Calculated properties

Compound	Symmetry	Theory	Cell volume per atom [Å^3/atom]	expt.
α-Al2BaGe2	-	PBE	24.5	volume 23.98 Å³/atom (diffraction)
Be2Pt3Y2	#55	r2SCAN	16.6	-